Calculations on Li2NiSi (F-43m) with r²SCAN yield a mean atomic volume of 11.4 A^3/atom.

Calculations on D03 Fe3Ga (Fm-3m) with r²SCAN yield a mass density of 8.10 g/cm^3, a formation energy with respect to competing phases of 65 meV atom⁻¹, a cohesive energy E_c of 4.27 eV atom⁻¹ and a N(E_F) of 1.19 per eV per atom.

Calculations on SrCa(O2)2 (C2/m) with r2SCAN+rVV10 yield a degree of elongation of the equilibrium particle shape of 1.09, a flatness of the minimum-surface-energy crystal shape of 1.29, a percentage of total facet area from the dominant form in the equilibrium morphology of 35 %, a surface energy weighted by Wulff facet area fractions of 0.73 J/m2, a formation energy at a particle size of 5 nm of -2.068 eV atom⁻¹ and an equilibrium crystal shape (ECS) sphericity Ψ of 0.825.

With HSE06, we obtain for Hg3BeTe4 (I-42m) a calculated band gap of 0.87 eV.

With r2SCAN+rVV10, we obtain for AgAl3As2Te2 (P-4m2) a bulk elastic modulus of 62 GPa.

With r²SCAN, we obtain for As2Ni4Zr (P4_2/mnm) a calculated band gap of 0.00 eV.

With RPBE, we obtain for a (201) slab of Cu2Li3O4 (C2/m) (remark: relaxed again to a volume 22% larger than its try's) an adsorption energy of atomic hydrogen at the GGA-RPBE level of -0.83 eV, an adsorption energy of CH3 calculated with the RPBE functional of 0.58 eV and an E_ads(H) − E_ads(CH3) (RPBE) of -1.41 eV.

With r2SCAN+rVV10, we obtain for GaAlN2 (P3m1) (remark: no self-trapped carrier was found) a self-trapped hole (STH) binding energy of 0.00 eV.

Calculations on boron subphosphide (R-3m) with r2SCAN+rVV10 yield a mean atomic volume of 8.7 A^3/atom.

With r²SCAN, we obtain for Ca3NSb (Pm-3m) a degree of elongation of the equilibrium particle shape of 1, a flatness of the minimum-surface-energy crystal shape of 1, a surface energy weighted by Wulff facet area fractions of 1.04 J/m2, a formation energy at a particle size of 5 nm of -1.117 eV atom⁻¹ and an equilibrium crystal shape (ECS) sphericity Ψ of 0.98.

Calculations on As12Be8CrP4Si7 (P1) with r²SCAN yield a ΔH_f of -0.29 eV atom⁻¹.

With a fit to the RPA's screening (on r2SCAN's bands), we obtain for CsSbSe2 (P-1) a screening parameter μ of 1.14 Å⁻¹.

Calculations on tetragonal lithium indate with HSE06 yield a calculated band gap of 3.40 eV. As measured, it has a band gap of 4.0 eV (tetragonal, powder, UV-vis diffuse reflectance).

With HSE06, we obtain for wittichenite-type Cu3S3Sb a calculated direct gap E_g^dir of 2.12 eV, a calculated band gap with SOC of 2.02 eV, a mass density of 4.86 g/cm^3 and a formation energy with respect to competing phases of -10 meV atom⁻¹. As measured, Cu3S3Sb (I-43m) has a band gap of 1.0 eV (approximate). As measured, Cu3S3Sb (phase not stated) has a band gap of 1.83 eV (approximate value). As measured, Cu3S3Sb (skinnerite, P21/c) has a density of 5.1 g/cm³ (calculated from X-ray cell).

With r²SCAN, we obtain for a (100) slab of F48GeNa8Ni8Tl7 (C2) a γ_surf of 0.94 J/m2.

Calculations on Pt7Sb (Fm-3m) with r²SCAN yield a mass density of 19.40 g/cm^3, a formation energy with respect to competing phases of 34 meV atom⁻¹, a cohesive energy E_c of 5.39 eV atom⁻¹ and a N(E_F) of 1.17 per eV per atom.

Calculations on Li12Fe4NbO3(HPO4)3(PO4)4(OH) (P1) with r2SCAN+U yield a modulus of rigidity of 39 GPa and a tensile modulus of 99 GPa.

Calculations on Sn5Ti6 (P6_3/mmc) with r²SCAN (remark: the magnetic order is undecided) yield a maximum local moment m_max of 0.40 μ_B, a magnetization of 0.00 T, a modulus of the electron spin polarization P(E_F) of 0.00 % and an energy of the lowest non-ferromagnetic order relative to the ferromagnetic state of -1 meV per magnetic atom.

Calculations on Ga2GeN4Zn (I-42m) with r2SCAN+rVV10 yield a ΔH_f of -0.53 eV atom⁻¹.

With the study of a defect (r2SCAN, against HSE06's band edges), we obtain for Co_Ga in Ag2Ga2SSe3 (C2) a defect formation energy (DFE) with E_F at the center of the band gap, under defect-favoring growth conditions of 0.48 eV.

With r2SCAN+rVV10, we obtain for a (101) slab of AuSi (Pnma) a γ_surf of 0.99 J/m2.

Calculations on Y31WAg32 (Im-3m) with r²SCAN (remark: the magnetic order is undecided) yield a total magnetic moment per atom of 0.04 μB per atom.

Calculations on MgCd4O5 (I4/m) with r²SCAN yield a ΔH_f of -1.55 eV atom⁻¹.

Calculations on La3VO6 (Cmc21) with r2SCAN+U+rVV10 yield a mean atomic volume of 15.8 A^3/atom.